Simulation summary

hexagonal diamond (C), -0.8% (0001) biaxial strain by PBE → harmonic average of the effective mass of holes over crystal directions 0.459 m_e, elastic strain energy 3.109 meV/atom, average in-plane stress (σxx + σyy)/2 (tensile > 0) -10.63 GPa [experimental value: C (diamond, Fd-3m): hole mass = 1.1 m_e (single crystal, 1e+16 carriers per cm³, 300 K, type IIb, p-type, optical)]
MoO3, 2D sheet, isotropic in-plane strain of +3% by PET-OMAD-S (machine-learned potential) → elastic strain energy 13.82 meV/atom, average in-plane stress (tensile positive) 3.766 N/m
Ta2F [Fmmm] by PBE → mean atomic volume 16.2 Å³/atom
Pb3Ti2SnO9 [Cm], [001]–[010] shear strain: +1.5% by PBEsol → elastic strain energy 0.208 meV/atom, shear stress σs 1.066 GPa
CuPt-ordered In0.5Ga0.5Sb [R3m] by PBE+D3(BJ) (remark: doubtful: it includes the strain energy of another functional's geometry) → total energy with respect to the P3m1 structure -1.97 meV/atom
NaH6TeO6F [R3] by r²SCAN (remark: doubtful) → harmonic average of the effective mass of holes over crystal directions 6.364 m_e
InBiGaAlSb4 [Aem2] by PBEsol → N(E) within ~0.4 eV of EF 0.265 states/eV per atom
2H-Ge, -0.8% (10-10) biaxial strain by GFN1-xTB (tight binding) → elastic strain energy 1.225 meV/atom, average in-plane stress (σxx + σyy)/2 (tensile > 0) -1.049 GPa
Sr6SnPbO2 [P4/mmm], P4/mmm ordered phase, 67% dissimilar pairs by PBE → crystal density 5.266 g/cc, average nearest-neighbour interatomic distance 2.806 Å
AlBN2 [Pmma] by r2SCAN+rVV10 (remark: doubtful: it includes the strain energy of another functional's geometry) → ΔHf -1.00 eV atom⁻¹
BaIn2Al2 [Imm2] by PBEsol → lattice parameter a 4.724 Å, unit-cell parameter b 4.737 Å, c 11.55 Å, crystal density 5.410 g/cc, average nearest-neighbour interatomic distance 2.907 Å, shortest bond length from Al to its first coordination sphere 2.707 Å
Sn4Ge7Si [P3m1], -0.8% (0001) biaxial strain by PET-OMAD-S (machine-learned potential) → mean atomic volume 26.0 Å³/atom
LiGaS2 [P-3m1], +1.5% (0001) biaxial strain by PBEsol → lattice parameter a 3.568 Å, c 5.987 Å, crystal density 3.542 g/cc, average nearest-neighbour interatomic distance 2.511 Å, shortest bond length from S to its first coordination sphere 2.473 Å, longest S–X distance (X = first-shell neighbor) 2.623 Å [experimental value: unstrained LiGaS2 (Pna21): density = 2.94 g/cm³ (calculated X-ray density)]
ScGe2TaO6 [Fm-3m], at 8 GPa by PBE → computed band-gap energy 1.75 eV
ZrCrN2 [P-3m1] by LAK (remark: not the ground state) → magnetization M 0.62 μ_B/atom
Pt2SSe3, sheet, +1.2% biaxial strain in its plane by PBE (remark: doubtful) → EA 4.66 eV
ordered Ba0.5Sr0.5TiO3 [P4/mmm], P4/mmm ordered phase, 67% dissimilar pairs by HSE06 → computed band-gap energy 3.18 eV [experimental value: Ba0.5Sr0.5TiO3 (alloy, Pm-3m): optical gap = 3.96 eV (film)]
Sr2NbTiO6 [P4/mmm] by PBEsol → ΔHf -3.15 eV atom⁻¹
cubic ReO3 by PW91 (remark: doubtful) → N(E) within ~0.2 eV of EF 0.222 states/eV per atom
CoNiBr4, sheet, +2.25% biaxial strain in its plane by PBE (remark: doubtful) → elastic strain energy 6.286 meV/atom
ZnSnO3 [R-3], lattice fixed to that of ZnGeO3 by PET-MAD-S 1.6 (machine-learned potential) → elastic tensor component C44 77.76 GPa
lithium-intercalated graphite (LiC6) by PBE → mean atomic volume 8.6 Å³/atom
ordered KTa0.5Nb0.5O3 [P4mm], +1.5% uniaxial deformation along [100], cell otherwise fixed by optB88-vdW → conduction-band effective mass 0.41 m_e
K2SeBr6 [Fm-3m], uniaxial [110] strain of -2% by LDA → computed band-gap energy 1.13 eV
ordered In0.4Ga0.6As [I-4m2] by PBEsol (remark: without LO-TO splitting) → highest-frequency Γ mode without LO–TO splitting 260 cm⁻¹ [experimental value: In0.4Ga0.6As (alloy, F-43m): highest zone-centre phonon = 260 cm⁻¹ (far-infrared reflectivity)]
SrCr2Ga2 [F222] by PBE → largest atomic spin magnetic moment 3.200 μB
CuPt-ordered GaP0.5As0.5 [R3m] by PBE → mean atomic volume 22.3 Å³/atom
TaSiC2 [P3m1] by PET-OMat-S (machine-learned potential) → B0 194 GPa
ordered NaTa0.5Nb0.5O3 [Fm-3m] by GW (G₀W₀@PBE) → computed minimum vertical band gap 2.858 eV
Be [Im-3m] by r²SCAN → lattice parameter a 2.502 Å, crystal density 1.912 g/cc, average nearest-neighbour interatomic distance 2.166 Å, shortest Be nearest-neighbor distance 2.166 Å [experimental value: a = 2.551 Å (β (bcc), phase stable above 1523 K), density = 1.806 g/cm³ (bcc, 1523 K)]
ordered W0.5Mo0.5NCl [P-6m2], under 5 GPa by r2SCAN+rVV10 → mean atomic volume 13.2 Å³/atom
BaMn2Sb2 [I4/mmm], uniaxial [110] strain of +2.4% by PBEsol (remark: not the ground state) → magnetization M 1.43 μ_B/atom